First-principles data

| crystal | space group | system | functional | volume [Å³/atom] | lab value |
|---|---|---|---|---|---|
| rhombohedral barium titanate | #160 | - | SevenNet-0+D3(BJ) (machine-learned potential) | 13.1 | volume = 12.84 Å³/atom (diffraction) |
| ordered Sn$_{0.25}$Si$_{0.75}$O$_2$ | #42 | at 1 GPa | rigid-ion Morse (force field) | 20.2 | - |
| B2 rubidium iodide | - | +1% biaxial strain in the (001) plane | GGA-PBEsol | 41.9 | unstrained RbI (Fm-3m): volume = 49.21 Å³/atom (diffraction) |
| WSi$_2$ (tungsten disilicide) | #225 | - | GGA-PBE | 17.1 | WSi2 (I4/mmm): volume = 13.48 Å³/atom (diffraction) |
| LaCoO$_3$ (lanthanum cobaltite) | #74 | - | CHGNet 0.3.0 (machine-learned potential) | 11.9 | LaCoO3 (Pm-3m): volume = 11.15 Å³/atom (diffraction) |
| inverse Heusler CoMn$_2$Si | - | - | MACE-MPA-0 (machine-learned potential) | 10.8 | - |
| ordered Hf$_{0.5}$Zr$_{0.5}$SnS$_4$ | #12 | - | r²SCAN | 23.7 | - |
| Si$_2$C$_3$ | #160 | at 1.5 GPa | GFN1-xTB (tight binding) | 10.3 | - |
| Ag$_3$IBr$_2$ | #164 | - | RPBE | 28.6 | - |
| AlAgCoSb | #31 | - | PET-OMat-S (machine-learned potential) | 17.2 | - |
| ordered W$_{0.25}$Mo$_{0.75}$Se$_2$ | #187 | -0.5% uniaxial strain along [1-100] | PET-MAD-S 1.6+D3(BJ) (machine-learned potential) | 20.7 | - |
| PdPtGeSi | Pm | - | GGA-PBE | 16.0 | - |
| B4 magnesium sulfide | - | started as wurtzite | DFT-LDA | 22.4 | MgS (Fm-3m): volume = 17.61 Å³/atom (diffraction) |
| CaF2-type cobalt disilicide | - | +0.5% uniaxial strain along [111] | GGA-PBEsol | 12.5 | unstrained CoSi2 (Fm-3m): volume = 12.87 Å³/atom (diffraction) |
| TaAgCo2 | P4/mmm | - | GGA-PBE | 13.7 | - |
| TaNbGe2 | R-3m | - | MACE-MPA-0 (machine-learned potential) | 17.9 | - |